- Mg3Hf2ZrIr3In3 (Imm2, No. 44): DFT-PBEsol (remark: doubtful) mean electronic dielectric constant ε∞ 19.72, long-wavelength refractive index n∞ averaged over polarisation directions 4.441
- CaBiAsO6 (P312, No. 149), biaxial ε∥ = -1%, (11-20) plane: SG4 mean electronic dielectric constant ε∞ 4.253, long-wavelength refractive index n∞ averaged over polarisation directions 2.062
- Rb2KTlCl4 (P2/m), on the lattice of Rb2KTlBr4: DFT-PBEsol mean electronic dielectric constant ε∞ 2.610, long-wavelength refractive index n∞ averaged over polarisation directions 1.615, wavenumber of the lowest-lying optical phonon at the Brillouin zone centre (negative if imaginary) 11.34 1/cm
- Ga3AlP4 (I-42m, No. 121): DFT-r2SCAN mean electronic dielectric constant ε∞ 8.817, long-wavelength refractive index n∞ averaged over polarisation directions 2.969
- MgZnSSe (Cc, No. 9): DFT-PBEsol mean electronic dielectric constant ε∞ 5.464, long-wavelength refractive index n∞ averaged over polarisation directions 2.337
- Al3BN4 (P-43m, No. 215), biaxial ε∥ = +0.5%, (110) plane: DFT (LDA) mean electronic dielectric constant ε∞ 4.807, long-wavelength refractive index n∞ averaged over polarisation directions 2.192
- Rb2CsNbO4 (I-42m): AM05 mean electronic dielectric constant ε∞ 2.732, long-wavelength refractive index n∞ averaged over polarisation directions 1.653, optical birefringence (extraordinary minus ordinary) -0.036
- KRbBr2F2 (I4mm): DFT-r2SCAN mean electronic dielectric constant ε∞ 2.677, long-wavelength refractive index n∞ averaged over polarisation directions 1.636, optical birefringence (extraordinary minus ordinary) 0.407
- Cs2GeCl5I (I4mm, No. 107), biaxial ε∥ = -0.75%, (110) plane: DFT-PBEsol (remark: doubtful) mean electronic dielectric constant ε∞ 3.488, long-wavelength refractive index n∞ averaged over polarisation directions 1.868
- beta-gallium(III) selenide: DFT-PBEsol (remark: doubtful) mean electronic dielectric constant ε∞ 8.522, long-wavelength refractive index n∞ averaged over polarisation directions 2.919; vs measured: Ga2Se3 (F-43m): refractive index = 2.7 (Wemple-DiDomenico fit to the index from reflectance below the gap); Ga2Se3 (phase not stated): electronic permittivity = 8.9
- Mg2ZnAsClI2 (Pm, No. 6): DFT-PBEsol mean electronic dielectric constant ε∞ 4.814, long-wavelength refractive index n∞ averaged over polarisation directions 2.194
- Zn2SSe (C2, No. 5): DFT-r2SCAN mean electronic dielectric constant ε∞ 5.908, long-wavelength refractive index n∞ averaged over polarisation directions 2.431
- AgCd2AlTe4 (I-42m, No. 121), pressure: 6 GPa: DFT-PBEsol (remark: doubtful) mean electronic dielectric constant ε∞ 8.817, long-wavelength refractive index n∞ averaged over polarisation directions 2.969
- Al2SnS (I-42d): DFT-PBEsol (remark: doubtful) mean electronic dielectric constant ε∞ 13.70, directionally averaged lattice thermal conductivity κL at room temperature 8.357 W/m-K, κ_lat ⊥ c at room temperature 8.756 W/m-K, c-axis lattice thermal conductivity at room temperature 7.559 W/m-K, average κL at room temperature (isotopically pure) 8.768 W/m-K, long-wavelength refractive index n∞ averaged over polarisation directions 3.701
- Cs2Ca2SbAs (P4mm, No. 99): DFT-r2SCAN mean electronic dielectric constant ε∞ 5.515, long-wavelength refractive index n∞ averaged over polarisation directions 2.348
- Lu2InBiO6 (R3): AK13 mean electronic dielectric constant ε∞ 4.481, long-wavelength refractive index n∞ averaged over polarisation directions 2.117, optical birefringence (extraordinary minus ordinary) -0.053
- Mg2BeHgZn2S6 (C2): DFT-PBEsol mean electronic dielectric constant ε∞ 5.798, long-wavelength refractive index n∞ averaged over polarisation directions 2.408
- YSc2InN4 (Pmmm, No. 47): DFT-PBEsol (remark: doubtful) mean electronic dielectric constant ε∞ 10.21, long-wavelength refractive index n∞ averaged over polarisation directions 3.195
- BaSr3Mg2P4 (Cm, No. 8): DFT-r2SCAN mean electronic dielectric constant ε∞ 7.071, long-wavelength refractive index n∞ averaged over polarisation directions 2.659
- InSnI3 (C2/m, No. 12): DFT-PBEsol (remark: doubtful) mean electronic dielectric constant ε∞ 8.725, long-wavelength refractive index n∞ averaged over polarisation directions 2.954
- BaAg2HfSe3S (P1, No. 1): DFT-PBEsol (remark: doubtful: the cells may differ in a second way, such as a distortion that only some of them made, so their differences needn't come from the stated change) mean electronic dielectric constant ε∞ 7.699
- BaSr3H6Br2 (Cm, No. 8): DFT-r2SCAN mean electronic dielectric constant ε∞ 3.911, long-wavelength refractive index n∞ averaged over polarisation directions 1.978
- B6Sb5P (P31m): r²SCAN+D3(BJ)-ATM (remark: doubtful) mean electronic dielectric constant ε∞ 10.50, long-wavelength refractive index n∞ averaged over polarisation directions 3.240
- NaScCu2Cl6 (R-3, No. 148): DFT-PBEsol mean electronic dielectric constant ε∞ 4.055, long-wavelength refractive index n∞ averaged over polarisation directions 2.014
- HgZn3S3Se (P3m1, No. 156): HLE16 mean electronic dielectric constant ε∞ 5.061, long-wavelength refractive index n∞ averaged over polarisation directions 2.250
- RbNa3Te2 (P-3m1), on the lattice of RbAg3Te2: DFT-PBEsol (remark: doubtful) mean electronic dielectric constant ε∞ 6.133, long-wavelength refractive index n∞ averaged over polarisation directions 2.477
- K2H2IBr3 (P3m1, No. 156): DFT-PBEsol mean electronic dielectric constant ε∞ 2.516, long-wavelength refractive index n∞ averaged over polarisation directions 1.586, optical birefringence (extraordinary minus ordinary) 0.290
- MgSe (Cm): DFT-r2SCAN mean electronic dielectric constant ε∞ 4.237, long-wavelength refractive index n∞ averaged over polarisation directions 2.058; vs measured: MgSe (phase not stated): refractive index = 2.44 (at 589 nm); MgSe (rock salt, Fm-3m): electronic permittivity = 5.9
- Mg3Cd2HgTe6 (P3m1, No. 156): DFT-PBEsol (remark: doubtful: two programs disagree under PBEsol) mean electronic dielectric constant ε∞ 8.422, κ_lat ⊥ c at room temperature 2.807 W/m-K, long-wavelength refractive index n∞ averaged over polarisation directions 2.902
- Zn2GeSiN4 (Pm): DFT-PBEsol (remark: doubtful) mean electronic dielectric constant ε∞ 6.398, long-wavelength refractive index n∞ averaged over polarisation directions 2.530
- Cs2RbRhCl6 (Fm-3m), +3% shear strain between [110] and [001]: DFT-r2SCAN mean electronic dielectric constant ε∞ 2.916, long-wavelength refractive index n∞ averaged over polarisation directions 1.708
- Ba2Sb2O7 (Imma, No. 74): DFT-r2SCAN mean electronic dielectric constant ε∞ 3.983, long-wavelength refractive index n∞ averaged over polarisation directions 1.996